Simulation summary

Q: What does r²SCAN+U+rVV10 give for triclinic C<sub>6</sub>H<sub>20</sub>CuMnO<sub>16</sub> (space group P-1, triclinic)?
A: The volume is 8 Å³ per atom.
Measurements on it find a volume of 8.78 Å³/atom (293 K, diffraction).

Q: What does r²SCAN+U give for trigonal BaCoO<sub>6</sub>Pu (space group P-31c, trigonal)?
A: The volume is 15 Å³ per atom.

Task: estimate the DFT (r2SCAN) result for monoclinic HO<sub>4</sub>STl (space group P2<sub>1</sub>/m, monoclinic).
Answer: volume 14 Å³ per atom

Q: What does DFT (r2SCAN) give for ZrFe2Zn20 (space group Fd-3m)?
A: The volume is 14 Å³ per atom.

Q: What does DFT (r2SCAN) give for orthorhombic MgRhZn (space group Imma, orthorhombic)?
A: The volume is 16 Å³ per atom.

Q: What does DFT (r2SCAN) give for Pd8Ga2P (space group C2/m)?
A: The volume is 15 Å³ per atom.

Q: What does r²SCAN+rVV10 give for orthorhombic Ba<sub>3</sub>CmSe<sub>7</sub> (space group Imm2, orthorhombic)?
A: The volume is 31 Å³ per atom.

Q: What does DFT (r2SCAN) give for Ag14AuAs (space group Amm2)?
A: The volume is 17 Å³ per atom.

Q: What does DFT (r2SCAN) give for orthorhombic CuPtTi (space group Cmcm, orthorhombic)?
A: The volume is 14 Å³ per atom.

Q: What does r²SCAN+rVV10 give for rhombohedral I<sub>2</sub>RbTl (space group R-3m, rhombohedral)?
A: The volume is 45 Å³ per atom.

Task: estimate the DFT (r2SCAN) result for Sc6NbIn5 (space group Cmmm).
Answer: volume 22 Å³ per atom

Task: estimate the r²SCAN+rVV10 result for orthorhombic Br<sub>5</sub>Na<sub>4</sub>Tl (space group Immm, orthorhombic).
Answer: volume 28 Å³ per atom